First-principles data

RPBE predicts that barium sulfate (BaSO4) in P6_222 (compare: structure) has a volume in RPBE of 20.86 Å³ per atom and a formation energy in RPBE of -2.065 eV per atom. In experiments on BaSO4 (Pnma), the volume is 14.45 Å³/atom (diffraction) and the formation enthalpy is -1473.2 kJ/mol (298 K).
r²SCAN gives Cr2CAs in R-3m a volume of 12.1 Å³/atom.
r²SCAN predicts that HfFe in Pm-3m has a bulk modulus of 157 GPa.
r²SCAN gives Sc2HfN in P63/mmc a calculated band gap of 0.00 eV.
r²SCAN predicts that NiPdCu2 in P4/mmm has a density of 9.95 g/cm³, an energy above competing phases of 88 meV/atom, a cohesive energy of 4.13 eV/atom and a states at Fermi level of 0.63 per eV per atom.
r²SCAN gives Y4O5 in C2/m a density of 5.07 g/cm³, an energy above competing phases of 68 meV/atom and a cohesive energy of 6.93 eV/atom.
optB86b-vdW predicts that TiGeSb2S6 in P6_322 has a formation energy of -0.49 eV/atom.
HSE06 gives Ag2NiF4 in Pbam a calculated band gap of 2.89 eV.
r²SCAN+rVV10 gives BiAl3Te6 in C2 a volume of 34.3 Å³/atom.
r²SCAN predicts that Ir4CuIn4 in Imm2 (remark: the magnetic order is undecided) has a largest atomic moment of 0.47 μB, a magnetisation of 0.00 T, a size of the spin polarisation at Fermi level of 0.00 % and a lead of parallel spins over the best other order of -2 meV per magnetic atom.
LAK gives LiCaP in P4/nmm a calculated least direct gap of 1.73 eV.
r²SCAN+rVV10 predicts that InTe2 in Pnma has a volume of 33.2 Å³/atom.
r²SCAN+rVV10 predicts that Rh3SbTe5 in P2_12_12_1 has a volume of 22.4 Å³/atom.
r²SCAN+rVV10 gives Ge3Sb16Se30 in P3m1 (orbitals: Ge Sb Se) a share of Ge s at the bottom of a free layer's empty states of 6 %, a share of Ge p at the bottom of a free layer's empty states of 2 %, a share of Sb s at the bottom of a free layer's empty states of 2 %, a share of Sb p at the bottom of a free layer's empty states of 52 %, a share of Se s at the bottom of a free layer's empty states of 14 % and a share of Se p at the bottom of a free layer's empty states of 21 %.
r²SCAN predicts that TiVN2 in C2/c has a lowest optical vibration at Γ of 147 cm⁻¹ and a highest vibration at Γ, without the longitudinal shift of 617 cm⁻¹.
r²SCAN+U+rVV10 gives NdNi2SbO6 in P-1 a volume of 11.8 Å³/atom.